Ca2SnPI3 (#123); MS2 (remark: doubtful: the k-mesh, or the interpolation on it, may be too coarse); mean density of states in a window of roughly ±0.2 eV centred on EF 0.068 states/eV per atom
Nb3Rh (#223); DFT (PBEsol); mean density of states in a window of roughly ±0.2 eV centred on EF 0.770 states/eV per atom
Hf2ZrVO8 (#65); SCAN; maximum site-projected spin moment 0.984 μ_B
Mn3IrAl3Sn (P-6m2), -1.6% biaxial strain in the (0001) plane; DFT (PBE); net magnetization 0.68 μB/atom
WMo3S6Se2 (Cm); PBE+D3(BJ); cell volume per atom 17.9 Å^3/atom
ordered Mg0.5Cd0.5Si0.5Ge0.5O3 (#146); DFT (r2SCAN); mass per unit volume 5.880 g/cm³; average nearest-neighbour interatomic distance 1.879 Å; unit cell dimension a 5.073 Å; c lattice constant 12.67 Å; mean bond length between the Si site and its 6 nearest neighbours 1.816 Å
WMo2 (P-3m1), +3.6% biaxial strain in the (0001) plane; PET-OMat-S (machine-learned potential); cell volume per atom 16.6 Å^3/atom
Cs5RbBr6 (#164); PBE+D3(BJ); average electron effective mass 0.39 mₑ
ScFeBC (#99); MACE-MPA-0 (machine-learned potential); min. optical phonon freq. at Γ (imag. as negative) 48.06 cm^-1
ordered Cd0.8Mg0.2Se (#119); DFT (PBEsol); average electron effective mass 0.08 mₑ
Sn2Sb2Se5 (Cm), +0.8% biaxial strain in the (001) plane; TPSS; computed bandgap 0.00 eV
vaterite calcium carbonate (Ama2 model), +1% biaxial strain parallel to (001); PET-OMat-S (machine-learned potential); cell volume per atom 12.9 Å^3/atom [lab value: unstrained CaCO3 (Ama2): volume 12.51 Å³/atom (293 K, diffraction)]
hexagonal rhenium diboride, under 6 GPa; PW91; mean density of states in a window of roughly ±0.2 eV centred on EF 0.209 states/eV per atom
BeSeO4 (I-4), on the lattice of BeSO4; GW (G0W0 from PBE); computed bandgap 7.29 eV
Ge5SiP6, isolated sheet, ε_biax = +4.8% in plane; DFT (PBEsol); average electron effective mass 0.26 mₑ
Y2SrTiO6 (#155); MACE-MPA-0+D3(BJ) (machine-learned potential); min. optical phonon freq. at Γ (imag. as negative) -307.3 cm^-1
rocksalt lithium iodide, under 1 GPa; r2SCAN+SOC; cell volume per atom 26.1 Å^3/atom [lab value: LiI (Fm-3m) at ambient pressure: volume 27.00 Å³/atom (diffraction)]
NbO (Pm-3m); r2SCAN+rVV10; mean density of states in a window of roughly ±0.2 eV centred on EF 0.331 states/eV per atom; G_VRH 161.3 GPa; Young's modulus E in the Hill approximation 402.2 GPa; c11 577.8 GPa; c12 108.0 GPa; c44 125.0 GPa
PbSi5C5Sn (#156), under 1 GPa; rev-vdW-DF2 (remark: doubtful); mean density of states in a window of roughly ±0.4 eV centred on EF 0.132 states/eV per atom
VNF (#65); MACE-MPA-0 (machine-learned potential) (remark: not the ground state); min. optical phonon freq. at Γ (imag. as negative) -263.8 cm^-1
CdCl2, sheet, -0.8% biaxial strain in its plane; DFT (PBE); min. optical phonon freq. at Γ (imag. as negative) 118.5 cm^-1
cubic SrTiO3 (Pm-3m); PBE+U; min. optical phonon freq. at Γ (imag. as negative) 120.2 cm^-1
2H-Si0.5Ge0.5; DFT (PBEsol); formation energy 0.03 eV atom⁻¹
Cd4S2SeTe (I-4m2); MACE-MPA-0 (machine-learned potential); cell volume per atom 23.6 Å^3/atom
MnFePd3Ni3 (#115), uniaxial strain ε = +0.5% along [110]; DFT (PBEsol); mean density of states in a window of roughly ±0.2 eV centred on EF 0.689 states/eV per atom; spin polarisation near the Fermi level -54.64 %; maximum site-projected spin moment 3.676 μ_B
ordered CoGe0.4Si0.6 (#12), +1.5% biaxial strain parallel to (001); DFT (PBEsol); first-shell Ge bond distance (max.) 2.718 Å; strain along the (001) plane normal -1.702 %
α-lithium metaaluminate (#166), +1% equibiaxial strain in (0001), other strain components zero; DFT (PBEsol); strain energy 2.170 meV per atom; mean biaxial stress (tension positive) 4.809 GPa
ordered Sn0.5Si1.5GeC (#35); GFN1-xTB (tight binding); bulk modulus B0 121 GPa
Ga3Al2N2As3 (#160); MACE-MPA-0 (machine-learned potential); G_VRH 29.73 GPa; Young's modulus E in the Hill approximation 79.85 GPa; c11 110.0 GPa; c12 60.10 GPa; c13 64.13 GPa; c33 187.8 GPa
ordered Sc0.75Al0.25N (#6), keeping the In3AlN4 lattice; DFT (r2SCAN); bulk modulus B0 124 GPa
ordered SnPtS2Te1.5Se0.5, isolated sheet, +1.5% uniaxial strain along the shortest lattice vector; HSEsol (remark: doubtful: the step to a band edge, which was taken from another method's bands, may not hold here); computed bandgap 0.00 eV
ZnTeCl (#11); PET-OMat-S (machine-learned potential) (remark: doubtful: it includes the strain energy of another functional's geometry); formation energy -0.70 eV atom⁻¹